First-principles data

* monoclinic ordered Cd0.5Mg0.5WO4 (No. 3): LDA calculated band gap 3.09 eV
* L12 LuAl3 (No. 221): PBEsol calculated band gap 0.00 eV; vs measured: band gap 0 eV (a metal, no gap)
* tetradymite-type Bi2SeTe2 (R-3m): rev-vdW-DF2 (remark: doubtful: the gap is so narrow that the bands may be crossed or inverted) calculated band gap 0.10 eV; vs measured: band gap 0.28 eV (kawazulite, rhombohedral tetradymite-type, 295 K, infrared transmission)
* SnO (Cmc21), at 6 GPa: HSE06@PBE calculated band gap 1.55 eV; vs measured: SnO (P4/nmm) at ambient pressure: band gap 0.7 eV (indirect, approximate)
* orthorhombic SnPtS3Se (No. 46): r2SCAN calculated band gap 0.68 eV
* monoclinic ordered Ge0.5Si0.5O2 (No. 9): PBE0@PBE calculated band gap 6.81 eV
* orthorhombic Ca2GaGe (No. 38): rev-vdW-DF2 calculated band gap 0.00 eV
* CuAu-ordered Ga0.5Al0.5N (No. 115), ε_biax = -1.5% in the (110) plane: HSE06 calculated band gap 4.25 eV
* tetragonal NbNO (No. 109): GLLB-SC calculated band gap 2.66 eV; vs measured: NbNO (P21/c): band gap 2.1 eV (film)
* rhombohedral Hf2Ti2CN3 (No. 166), constrained to the Hf2Zr2CN3 lattice: PBEsol calculated band gap 0.00 eV
* delafossite CuYO2 (No. 166): r2SCAN calculated band gap 2.96 eV; vs measured: CuYO2 (phase not stated): optical gap 3.5 eV
* tetragonal BaCdAsF (No. 129): GW (G₀W₀@PBE) calculated band gap 1.57 eV
* 2H-carborundum (No. 186), ε_biax = +1.6% in the (10-10) plane: revTPSS calculated band gap 2.00 eV; vs measured: unstrained SiC (2H, P63mc): band gap 3.2 eV
* tungsten disulphide (WS2), 2D form, strained +1.5% along both in-plane axes: GLLB-SC calculated band gap 2.36 eV
* hexagonal ordered Ge1.5Si1.5N4 (No. 174): PBE calculated band gap 2.90 eV
* tetragonal RbAgCuBr4 (No. 131): LDA calculated band gap 0.00 eV
* monoclinic LaYC2I2 (No. 8), ε_biax = +3.6% in the (001) plane: SCAN calculated band gap 0.00 eV
* orthorhombic Li5PS4Cl2 (No. 38), ε_[010] = -1.5%, uniaxial: GW (G₀W₀@PBE) calculated band gap 4.63 eV
* WMoS3Se (P3m1), -1.5% biaxial strain in the (0001) plane: GFN1-xTB (tight binding) calculated band gap 1.38 eV
* tetragonal Ge2SiN4 (No. 122), ε_biax = -1.5% in the (100) plane: LAK calculated band gap 3.71 eV
* rhombohedral Hf3Si3N8 (No. 146), constrained to the Ge3Si3N8 lattice: r2SCAN calculated band gap 2.52 eV
* elemental silicon (Si): GW (G₀W₀@PBE) calculated band gap 1.18 eV; vs measured: band gap 1.11 eV (diamond structure)
* Fe3CoNi8 (Pmmm): r2SCAN calculated band gap 0.00 eV
* tellurium(I) iodide (TeI), 2D form: PBE+D3 calculated band gap 0.74 eV